| crystal | symmetry | case | method | result | experiment |
|---|---|---|---|---|---|
| orthorhombic ordered Hg0.25Cd0.75Se | #31 | temperature: 300 | r2SCAN+rVV10 | lattice contribution to the thermal conductivity at room temperature, maximized over direction (Boltzmann equation, r2SCAN functional) 1.23 W/mK; average lattice thermal conductivity κL at room temperature without isotope scattering (Boltzmann transport equation, r2SCAN) 1.10 W/mK; four-phonon contribution to the total scattering rate of heat-carrying phonons at room temperature (dispersion-corrected r2SCAN) 35 %; phonon mean free path at 50% cumulative lattice thermal conductivity at room temperature (BTE, r2SCAN) 13.3 nm; aa component of the lattice thermal conductivity tensor at room temperature (BTE with r2SCAN force constants) 1.11 W/mK; κ_lat,b (300 K, BTE, r2SCAN) 0.94 W/mK | - |
| hexagonal YTa3S6 | #182 | temperature: 300 | r2SCAN | lattice contribution to the thermal conductivity at room temperature, maximized over direction (Boltzmann equation, r2SCAN functional) 19.24 W/mK; average lattice thermal conductivity κL at room temperature without isotope scattering (Boltzmann transport equation, r2SCAN) 15.10 W/mK; τ_4ph⁻¹/τ_tot⁻¹ for heat-carrying modes (r2SCAN-BTE, T = 300 K) 3.9 %; phonon mean free path at 50% cumulative lattice thermal conductivity at room temperature (BTE, r2SCAN) 110.7 nm; aa component of the lattice thermal conductivity tensor at room temperature (BTE with r2SCAN force constants) 19.24 W/mK; κ_lat,b (300 K, BTE, r2SCAN) 19.24 W/mK | - |
| tetragonal Rb2TlGaTe4 | #121 | temperature: 300 | r2SCAN | lattice contribution to the thermal conductivity at room temperature, maximized over direction (Boltzmann equation, r2SCAN functional) 1.31 W/mK; average lattice thermal conductivity κL at room temperature without isotope scattering (Boltzmann transport equation, r2SCAN) 0.79 W/mK; τ_4ph⁻¹/τ_tot⁻¹ for heat-carrying modes (r2SCAN-BTE, T = 300 K) 12.0 %; phonon mean free path at 50% cumulative lattice thermal conductivity at room temperature (BTE, r2SCAN) 16.1 nm; aa component of the lattice thermal conductivity tensor at room temperature (BTE with r2SCAN force constants) 0.52 W/mK; κ_lat,b (300 K, BTE, r2SCAN) 0.52 W/mK | - |
| trigonal Y2CF2 | #164 | temperature: 300, grain: 20 | r2SCAN | lattice contribution to the thermal conductivity at room temperature, maximized over direction (Boltzmann equation, r2SCAN functional) 8.70 W/mK; average lattice thermal conductivity κL at room temperature without isotope scattering (Boltzmann transport equation, r2SCAN) 7.62 W/mK; τ_4ph⁻¹/τ_tot⁻¹ for heat-carrying modes (r2SCAN-BTE, T = 300 K) 7.0 %; phonon mean free path at 50% cumulative lattice thermal conductivity at room temperature (BTE, r2SCAN) 18.5 nm; aa component of the lattice thermal conductivity tensor at room temperature (BTE with r2SCAN force constants) 8.70 W/mK; κ_lat,b (300 K, BTE, r2SCAN) 8.70 W/mK | - |
| trigonal CaCd2Sb2 | #164 | temperature: 300 | r2SCAN+rVV10 | lattice contribution to the thermal conductivity at room temperature, maximized over direction (Boltzmann equation, r2SCAN functional) 2.37 W/mK; average lattice thermal conductivity κL at room temperature without isotope scattering (Boltzmann transport equation, r2SCAN) 2.18 W/mK; τ_4ph⁻¹/τ_tot⁻¹ for heat-carrying modes (r2SCAN-BTE, T = 300 K) 16.0 %; phonon mean free path at 50% cumulative lattice thermal conductivity at room temperature (BTE, r2SCAN) 38.1 nm; aa component of the lattice thermal conductivity tensor at room temperature (BTE with r2SCAN force constants) 2.37 W/mK; κ_lat,b (300 K, BTE, r2SCAN) 2.37 W/mK | thermal conductivity = 1.06 W/(m K) (295 K, less the electrons' part, measured total less a negligible Wiedemann-Franz part) |
| AgCuMgGeTe4 | I-4 | temperature: 300 | r2SCAN+rVV10 | lattice contribution to the thermal conductivity at room temperature, maximized over direction (Boltzmann equation, r2SCAN functional) 2.33 W/mK; average lattice thermal conductivity κL at room temperature without isotope scattering (Boltzmann transport equation, r2SCAN) 2.34 W/mK; τ_4ph⁻¹/τ_tot⁻¹ for heat-carrying modes (r2SCAN-BTE, T = 300 K) 22.0 %; phonon mean free path at 50% cumulative lattice thermal conductivity at room temperature (BTE, r2SCAN) 73.2 nm; aa component of the lattice thermal conductivity tensor at room temperature (BTE with r2SCAN force constants) 2.33 W/mK; κ_lat,b (300 K, BTE, r2SCAN) 2.33 W/mK | - |
| monoclinic AgCu2Sc3Se6 | #10 | - | r2SCAN | lattice contribution to the thermal conductivity at room temperature, maximized over direction (Boltzmann equation, r2SCAN functional) 1.11 W/mK | - |
| BiCuS2 | Pnma | - | r2SCAN+rVV10 | lattice contribution to the thermal conductivity at room temperature, maximized over direction (Boltzmann equation, r2SCAN functional) 4.30 W/mK | - |
| tetragonal NaHgCdInTe4 | #82 | temperature: 300 | r2SCAN | lattice contribution to the thermal conductivity at room temperature, maximized over direction (Boltzmann equation, r2SCAN functional) 0.66 W/mK; average lattice thermal conductivity κL at room temperature without isotope scattering (Boltzmann transport equation, r2SCAN) 0.62 W/mK; τ_4ph⁻¹/τ_tot⁻¹ for heat-carrying modes (r2SCAN-BTE, T = 300 K) 29.6 %; phonon mean free path at 50% cumulative lattice thermal conductivity at room temperature (BTE, r2SCAN) 17.1 nm; aa component of the lattice thermal conductivity tensor at room temperature (BTE with r2SCAN force constants) 0.66 W/mK; κ_lat,b (300 K, BTE, r2SCAN) 0.66 W/mK | - |
| monoclinic Sn3S4 | #12 | - | r2SCAN+rVV10 | lattice contribution to the thermal conductivity at room temperature, maximized over direction (Boltzmann equation, r2SCAN functional) 2.20 W/mK | - |
| tetragonal ordered MgTe0.5S0.5 | #122 | - | r2SCAN+rVV10 | lattice contribution to the thermal conductivity at room temperature, maximized over direction (Boltzmann equation, r2SCAN functional) 8.57 W/mK | - |
| tetragonal ordered Mg0.5Zn0.5Se | #115 | - | r2SCAN+rVV10 | lattice contribution to the thermal conductivity at room temperature, maximized over direction (Boltzmann equation, r2SCAN functional) 15.90 W/mK | - |